{"compound": "α-stannous oxide", "space_group": "P4/nmm", "system": "two-dimensional structure, 5-layer", "method": "PBE+D3(BJ)", "calculated E_gap [eV]": 0.2, "experimental value": "SnO (P4/nmm): optical gap = 4.2 eV (nanostructure, 1 layer, electron energy-loss onset)"}
{"compound": "RuCoSi2", "space_group": "P21", "method": "PBEsol", "calculated E_gap [eV]": 0.0}